r2SCAN gives Hf<sub>12</sub>TiN<sub>7</sub>F in P1 (no spin) a mean atomic volume of 14.2 A^3/atom.

In experiments on Tb2CuGe4O12 (P-1), the volume is 13.33 Å³/atom (diffraction). HSE06 predicts that Tb2CuGe4O12 in P-1 has a mean atomic volume of 13.4 A^3/atom.

r2SCAN predicts that Ba<sub>8</sub>Sr<sub>2</sub>AgAu<sub>3</sub>O<sub>16</sub> in P-4m2 has a mean atomic volume of 17.1 A^3/atom.

HSE06 predicts that In<sub>2</sub>GeSe in I-42d has a mean atomic volume of 29.7 A^3/atom.

r2SCAN gives LaRh<sub>3</sub>Sb<sub>2</sub> in C2/m a mean atomic volume of 20.1 A^3/atom.

r2SCAN predicts that MnAl2Si in P21/c has a mean atomic volume of 14.8 A^3/atom.

r²SCAN+rVV10 gives Sr2F5 in R-3m a mean atomic volume of 14.8 A^3/atom.

r2SCAN gives Sr<sub>2</sub>OTe in P4/nmm a mean atomic volume of 27.3 A^3/atom.

PBEsol predicts that Zr<sub>6</sub>Cu<sub>7</sub>Zn<sub>16</sub> in Fm-3m has a mean atomic volume of 14.6 A^3/atom.

r2SCAN predicts that Sc4ZrN5 in I4/m has a mean atomic volume of 11.5 A^3/atom.

r2SCAN predicts that ZnBeTe<sub>2</sub> in P-4m2 has a mean atomic volume of 25.5 A^3/atom.

r²SCAN+rVV10 predicts that Ba<sub>5</sub>In in C2/m has a mean atomic volume of 55.1 A^3/atom.